DFT results

GGA-PBEsol run on M-TbTaO₄ finished: a-axis lattice constant = 6.961 Å, unit-cell edge length b = 10.94 Å, c-axis length = 5.062 Å, crystal density = 9.119 g/cm3, average nearest-neighbor distance = 1.964 Å, cell angle beta (conventional cell) = 130.3 °; vs lab value: b = 11.019 Å (single crystal, 300 K, single-crystal X-ray diffraction, on the paper's own axes)
r²SCAN run on Ga₅Al₂P₄Sb₃ (Cm, No. 8), S at the Sb position (site 2 of 3), 1 in every 9 substituted finished: a-axis lattice constant = 7.040 Å, unit-cell edge length b = 4.057 Å, c-axis length = 23.36 Å, average bond length at the dopant site (4 nearest neighbors) = 2.448 Å, relative change in mean atomic volume = -1.100 %
r²SCAN run on Sc₆SiAs₂Se₃ (C2/m, No. 12) finished: a-axis lattice constant = 16.92 Å, unit-cell edge length b = 3.859 Å, c-axis length = 7.774 Å
GGA-PBEsol run on Au3Ge2 (P-1) finished: a-axis lattice constant = 5.297 Å, unit-cell edge length b = 5.643 Å, c-axis length = 6.734 Å, crystal density = 13.27 g/cm3, average nearest-neighbor distance = 2.593 Å, minimum distance between any two atoms = 2.559 Å
r²SCAN run on ordered Hg₀.₅Zn₀.₅Se₀.₅Te₀.₅ (P-4m2, No. 115) finished: a-axis lattice constant = 4.331 Å, c-axis length = 12.28 Å
r²SCAN run on A15 Nb₃Te, Br at the Te position, 1 in every 16 substituted finished: a-axis lattice constant = 5.268 Å, average bond length at the dopant site (12 nearest neighbors) = 2.955 Å, relative change in mean atomic volume = 0.050 %
r²SCAN run on TiSi₂C₃ (P3m1, No. 156), Hf at the Ti position, 1 in every 9 substituted finished: a-axis lattice constant = 3.154 Å, c-axis length = 7.895 Å, average bond length at the dopant site (4 nearest neighbors) = 2.106 Å, relative change in mean atomic volume = 0.848 %
r²SCAN run on Ti3Ta2NbRu6 (P-3m1), Zr substituting for Ta, 1 in 8 finished: a-axis lattice constant = 4.407 Å, c-axis length = 10.81 Å, average bond length at the dopant site (8 nearest neighbors) = 2.737 Å, relative change in mean atomic volume = 0.434 %
r²SCAN run on Li₂NiO₆I (R3, No. 146), Cu at the Ni position, 1 in every 4 substituted finished: a-axis lattice constant = 5.000 Å, c-axis length = 13.17 Å, average bond length at the dopant site (6 nearest neighbors) = 1.988 Å, relative change in mean atomic volume = 0.348 %
r²SCAN run on Bi2Pt2O7 (Fd-3m) finished: a-axis lattice constant = 10.42 Å; vs lab value: a = 10.371 Å (pyrochlore, powder)
r²SCAN run on CaPdAgSi2 (I-4m2) finished: a-axis lattice constant = 4.243 Å, c-axis length = 10.07 Å, crystal density = 5.689 g/cm3, average nearest-neighbor distance = 2.579 Å, minimum distance between any two atoms = 2.321 Å
r²SCAN run on SrMgIrGe2 (I-4m2) finished: a-axis lattice constant = 4.231 Å, c-axis length = 11.28 Å
r²SCAN run on Sc₅Pd₄Ge₆ (C2/m, No. 12) finished: a-axis lattice constant = 13.93 Å, unit-cell edge length b = 9.773 Å, c-axis length = 4.031 Å
r²SCAN run on MgNi (P6₃/mmc, No. 194) finished: a-axis lattice constant = 4.994 Å, c-axis length = 7.923 Å, crystal density = 4.833 g/cm3, average nearest-neighbor distance = 2.539 Å, minimum distance between any two atoms = 2.358 Å
r²SCAN run on rock-salt YS, Te at the S position, 1 in every 16 substituted finished: a-axis lattice constant = 5.572 Å, average bond length at the dopant site (6 nearest neighbors) = 2.962 Å, relative change in mean atomic volume = 2.550 %
r²SCAN run on ordered In₀.₄Ga₀.₆P₀.₈As₀.₂ (Imm2, No. 44) finished: a-axis lattice constant = 4.006 Å, unit-cell edge length b = 4.006 Å, c-axis length = 28.51 Å
r²SCAN run on Cr₂Ti₃NbN₆ (P3m1, No. 156) finished: a-axis lattice constant = 3.002 Å, c-axis length = 14.64 Å
r²SCAN run on BaCaCdAsBi (Cmc2₁, No. 36) finished: a-axis lattice constant = 4.614 Å, unit-cell edge length b = 18.81 Å, c-axis length = 7.329 Å, crystal density = 5.991 g/cm3, average nearest-neighbor distance = 3.015 Å, minimum distance between any two atoms = 2.823 Å
r²SCAN run on InCuFe2Se4 (I-42m), Cd substituting for In, 1 in 4 finished: a-axis lattice constant = 5.670 Å, c-axis length = 11.64 Å, average bond length at the dopant site (4 nearest neighbors) = 2.630 Å, relative change in mean atomic volume = -0.382 %
HSE run on Sn₃PbF₁₂ (P4/mmm, No. 123) (remark: doubtful: the cell's symmetry or starting geometry may have kept it from a lower structure) finished: a-axis lattice constant = 6.337 Å, c-axis length = 8.700 Å, average distance d_avg from Sn to the 6 nearest atoms = 2.146 Å, average distance d_avg from Pb to the 6 nearest atoms = 2.436 Å
r²SCAN run on TiRuO₄ (P2₁/c, No. 14) finished: a-axis lattice constant = 5.500 Å, unit-cell edge length b = 4.617 Å, c-axis length = 5.453 Å, crystal density = 5.626 g/cm3, average nearest-neighbor distance = 1.936 Å, cell angle beta (conventional cell) = 114.8 °
r²SCAN run on Co₂Ge₃ (C2/c, No. 15) finished: a-axis lattice constant = 10.65 Å, unit-cell edge length b = 5.032 Å, c-axis length = 6.581 Å, crystal density = 7.613 g/cm3, average nearest-neighbor distance = 2.290 Å, cell angle beta (conventional cell) = 123.8 °
HSE run on Sc₇CoCl₁₂ (R-3, No. 148), Ca at the Sc position (next to 5 Cl and 1 Co), 1 in every 14 substituted finished: a-axis lattice constant = 13.41 Å, c-axis length = 9.313 Å, average bond length at the dopant site (6 nearest neighbors) = 2.786 Å, relative change in mean atomic volume = 2.079 %
r²SCAN run on Ti3IrO (Cmcm), Mn substituting for Ir, 1 in 6 finished: a-axis lattice constant = 2.997 Å, unit-cell edge length b = 10.80 Å, c-axis length = 8.222 Å, average bond length at the dopant site (8 nearest neighbors) = 2.570 Å, relative change in mean atomic volume = -0.862 %